SrPdH2F (space group P4/mmm) was studied in DFT-r2SCAN, where its magnetic moment per atom equals 0.0 μB per atom.
Within DFT-r2SCAN, Ti36Al20N21 (space group P3m1) is found to have a magnetic moment per atom of 0.0 μB per atom.
rhombohedral germanium(II) selenide was studied in r2SCAN+rVV10, where its theoretical Kane parameter Ep for the transition across the lowest direct bandgap equals 1.20 eV.
LaMgPd2 (space group Fm-3m) was studied in r2SCAN+rVV10, where its volume per atom equals 21 Å³ per atom.
When SiC (phase not stated) is measured, the density is 3.16 g/cm³ and the cohesive energy is 283 kcal/mol (heat of vaporization). Within r2SCAN+rVV10, 36H-SiC (space group P3m1) is found to have a ρ of 3.23 g/cm³, a signed distance to the hull of all other phases (positive above) of -324 meV/atom and an E_coh of 6.59 eV/atom.
CaMg4Pb2Ge (space group Amm2) was studied in DFT-r2SCAN, where its formation energy per atom equals -0.3 eV/atom.
Measurements on BaCl2·2H2O (P21/c) find a volume of 14.52 Å³/atom (diffraction). Within DFT-r2SCAN, BaCl2·2H2O (space group P21/c) is found to have a volume per atom of 14 Å³ per atom.
In experiments on SrCu2Si2 (I4/mmm), the volume is 17.64 Å³/atom (diffraction). Within DFT-PBE, SrCu2Si2 (space group I4/mmm) is found to have a volume per atom of 18 Å³ per atom.
Within DFT-HSE06, Ag2SeI6 (space group C2/m) is found to have a theoretical E_gap of 1.1 eV.
Within DFT-HSE06, CdGeSiO5 (space group C2/c) is found to have a theoretical direct gap Eg^dir of 4.73 eV, a ρ of 5.62 g/cm³ and a signed distance to the hull of all other phases (positive above) of 24 meV/atom.
Within r2SCAN, of the electrons alone, schiavinatoite (NbBO4) is found to have a birefringence Δn of 0.016 and an index of refraction (n) of 2.335.
Within r2SCAN+rVV10, LuRh2In (space group Fm-3m) is found to have a flat-surface solar absorptance of 44 %, a negative of the ratio of the real to the imaginary part of the permittivity at 633 nm of 0.46, a reflectance at 633 nm of 56 %, a luminous transmittance in daylight (10 nm film) of 38 %, a polarization contrast in reflectance at 633 nm of 0 points and an imaginary part of the interband dielectric function averaged over 800–2500 nm of 39.6.
Cs2BiReO6 (space group C2/c) was studied in DFT-r2SCAN, where its ρ equals 5.01 g/cm³, its signed distance to the hull of all other phases (positive above) equals 61 meV/atom and its E_coh equals 4.59 eV/atom.
Within DFT-r2SCAN, K2Sn2BiAs (space group Pca21) is found to have a volume per atom of 35 Å³ per atom.
Experiment gives ZnAl2Se4 (I-4) a volume of 23.58 Å³/atom (diffraction). Within DFT-r2SCAN, zinc aluminum selenide (space group I-4) is found to have a volume per atom of 24 Å³ per atom.
BaCu2Ga (space group P63/mmc) was studied in PBEsol with the coupling to phonons, where its Sommerfeld coefficient equals 7.96 mJ/(mol K²).
Within r2SCAN+rVV10, FrGeCl3 (space group R3m) is found to have a magnetic moment per atom of 0.0 μB per atom.
Within DFT-PBEsol, LiBaSn3 (space group I4mm) is found to have a lowest principal resistivity ρ_min at 300 K (phonon scattering only) of 20.23 μΩ-cm, a ratio of the resistivity along the least conductive direction to that along the most conductive of 12.10, a phonon contribution to the electrical resistivity at 77 K (Ziman formula) of 6.53 μΩ-cm, a temperature coefficient of the phonon-limited resistivity at 300 K of 0.34 % per K, a Drude transport lifetime τtr at T = 300 K of 8.2 fs and a PBEsol plasma energy of 4.52 eV.
Within HSE06, on the structure from r2SCANh, K2HfAs2O6 (space group R-3m) is found to have an optical dielectric constant ε∞ calculated with HSE06 of 3.27.
Na2CaZrO4 (space group P1) was studied in an optimally tuned hybrid (PBE-based), where its tuned short-range Fock exchange fraction α equals 27.4 % and its Wannier function spread (tuning orbital) equals 1.10 Å².
HgXe3 (space group P63/mmc) was studied in r2SCAN+D4, where its mh* along the lightest direction equals 1.92 m_0, its energy separation between the highest and second-highest valence bands at the VBM k-point equals 0.01 eV and its limited density-of-states mass mde for electrons equals 1.56 m_0.
Within HSE06 with spin-orbit coupling where it matters, MgAl3Te4I (space group R3m) (carriers: electrons) is found to have a conduction-band effective mass of 0.41 m_0.
MgCu2Al (space group Fm-3m) (wavelength: 250, thickness: 10) was studied in PBEsol, from the optical spectrum, where its ωp,intra equals 7.74 eV.
YAuSiH (space group P3m1) was studied in DFT-PBEsol, where its magnetic moment per atom equals 0.0 μB per atom.